Simulation summary

## Ni3Te4 in C2/m
PBEsol results
calculated band gap: 0.00 eV

## NbSnPtS6 in P3m1
HSE06 results
calculated band gap: 0.00 eV

## Y4FeRuCo2 in Pm, (010) in-plane biaxial strain of -0.75%
PBEsol results
calculated band gap: 0.00 eV

## RbCrSe2 in R-3m, parallel spin configuration
SCAN0 results
calculated band gap: 2.60 eV

## alpha-PbO2, pressurized to 4 GPa
HSE06 results
calculated band gap: 0.37 eV
observed: PbO2 (β, P42/mnm) at ambient pressure: optical gap = 1.7 eV

## Hf2Ge in I4/mcm, +1.6% biaxial strain in the (110) plane
HSE06 results
calculated band gap: 0.00 eV
observed: unstrained Hf2Ge (I4/mcm): band gap = 0 eV (metallic, no gap)

## AgCuO2 in P21/c
TASK results
remark: doubtful: so small a gap may close between the k-points
calculated band gap: 0.02 eV

## K2S3 in Cmc21, uniaxial [100] strain of +2.4%, laterally clamped
GW (G0W0 from r²SCAN) results
calculated band gap: 3.24 eV

## Ba2Ag4InSi3 in P-4m2
HSE06 results
calculated band gap: 0.00 eV

## IrCo5Ni in Cmmm, +3% biaxial strain in the (100) plane
r²SCAN results
calculated band gap: 0.00 eV

## Zn2SbTi3O8 in R-3m
HSE06 results
calculated band gap: 0.00 eV

## HfW3Se5Te3 in P3m1
HSE06 results
calculated band gap: 0.00 eV

## UPd2Si2 in I4/mmm, (001) in-plane biaxial strain of +2.4%
HSE06 results
calculated band gap: 0.00 eV
observed: unstrained UPd2Si2 (ThCr2Si2 type, I4/mmm): band gap = 0 eV (a metal, no gap)

## C6H2B2Cl2Te4 in P-1, pressurized to 2 GPa
DD-RSH-CAM results
calculated band gap: 3.01 eV

## Hf5Ti3W6 in Pm
HSE06 results
calculated band gap: 0.00 eV

## AlCrRh4Ga2 in P4/mmm, pressurized to 9 GPa
r²SCAN results
calculated band gap: 0.00 eV

## MnIr2Ga in Fm-3m
PBEsol+DMFT results
calculated band gap: 0.00 eV

## C12H11Cl3CoN6 in P-1
SCAN0 results
calculated band gap: 4.77 eV

## V3C in Pmmn
r²SCAN results
calculated band gap: 0.00 eV

## Tl2Ni3Se4 in Fmmm, under +3.6% shear between [010] and [100]
HSE12 results
calculated band gap: 1.26 eV

## Fe3In in Fm-3m
PBEsol+DMFT results
calculated band gap: 0.00 eV

## Na2LiSbSe4 in I-4
HSE06 results
calculated band gap: 2.63 eV

## MnFe5CoGe in P2/m, (100) in-plane biaxial strain of +3%
HSE06 results
calculated band gap: 0.00 eV

## C4H10Cl2N10Zn in C2/c, (001) in-plane biaxial strain of +1.2%
HSE06+D3 results
calculated band gap: 5.75 eV